Calculated properties

r²SCAN+D4 gives trigonal aluminum telluride (AlTe3) (space group P-3m1, #164) a shear modulus of 16 GPa and a Young's modulus of 39 GPa.

r²SCAN+rVV10 predicts that KInTe2 (space group I4/mcm) has a mean surface energy of the equilibrium shape of 0.36 J/m², a share of the equilibrium shape on its main form of face of 40 %, a flatness of the equilibrium shape of 1, an elongation of the equilibrium shape of 1.74, a sphericity of the equilibrium shape of 0.92 and a formation energy of a 5 nm particle of -0.784 eV per atom.

r²SCAN+rVV10 gives HgCdSnGeAs4 (space group I-4) (face: (0 0 1)) a mean surface energy of the equilibrium shape of 0.60 J/m², a flatness of the equilibrium shape of 1.04, an elongation of the equilibrium shape of 1, a sphericity of the equilibrium shape of 0.96, a formation energy of a 5 nm particle of 0.080 eV per atom and a share of the equilibrium shape on {001} of 7 %.

r2SCAN predicts that the (0001) surface of Ca4Nb2O9 (space group P-3c1) has an ionization energy of 4.0 eV.

r2SCAN predicts that the (310) facet of cubic Sc4Ru3Ga intermetallic (space group Im-3m, #229) has a surface energy of 1.7 J/m2.

r²SCAN+rVV10 gives K3GeTe3 (space group C2/c) an energy of formation of -1.0 eV/atom.

r2SCAN gives the (20-1) facet of monoclinic Ag3Au6Zn intermetallic (space group P2_1/m, #11) a surface energy of 1.0 J/m2.

r2SCAN gives the (10-1) surface of SrCa3Cd2O6 (space group C2/m) a surface energy of 0.7 J/m2.

r2SCAN predicts that rhombohedral Lu1 S1 Sc1 Se1 (space group R3m, #160) has a volume of 20 Å³/atom.

r²SCAN+rVV10 predicts that the (110) pyrite-type iridium ditelluride surface has a work function of 4.8 eV. Measurements on IrTe2 (P-3m1) find a work function of 5.3 eV (single crystal, (001) face, 298 K, photoemission secondary-electron edge).

r2SCAN predicts that monoclinic niobium pentoxide (Nb2O5) (space group C2, #5) has a bulk modulus of 163 GPa.

r²SCAN, against HSE06's band edges predicts that a N atom occupying an O lattice site in orthorhombic silver gold scandium oxide (AgAuSc2O4) (space group Pmmn, #59) has a dopant acceptor level above the valence-band top of 0.74 eV and a defect's deepest level, from the nearer band edge of 0.74 eV.

r2SCAN gives the (010) orthorhombic Al4 P2 Se4 Zn1 surface (space group C222, #21) a surface energy of 0.5 J/m2.

r2SCAN gives the (311) facet of orthorhombic Y3Ni13Ru2 intermetallic (space group Cmmm, #65) a surface energy of 2.1 J/m2.

r2SCAN predicts that ZrIrSi (space group Pnma) has a shear modulus of 120 GPa and a Young's modulus of 304 GPa.

r2SCAN gives hexagonal Li2LaPt3 intermetallic (space group P6/mmm, #191) a calculated band gap of 0.0 eV.